Computed values

HSE06 run on antifluorite Rb₂O finished: calculated band-gap energy = 2.68 eV
r2SCAN+rVV10 run on Ca₂Si [#189] finished: calculated band-gap energy = 0.12 eV [lab value: Ca2Si (Pnma): band gap = 0.9 eV (298 K, from conductivity slope or optical absorption edge, not stated which)]
r2SCAN+U run on Fe₂WO₆ [#60] finished: calculated band-gap energy = 2.64 eV
DD-r2SCANH with spin-orbit coupling run on Ag3VO4 [Pnma] finished: calculated band-gap energy = 2.77 eV
r2SCAN run on CaC₂-III [#12] finished: calculated band-gap energy = 2.61 eV
r2SCAN+rVV10 run on Mo₂TeS₇ [#1] finished: calculated band-gap energy = 1.28 eV
HSE06 run on AgGeBr₃ [#1] finished: calculated band-gap energy = 2.97 eV
r2SCAN run on AgInS₂ [#33] finished: calculated band-gap energy = 0.97 eV [lab value: band gap = 1.98 eV (300 K, polarized electroreflectance)]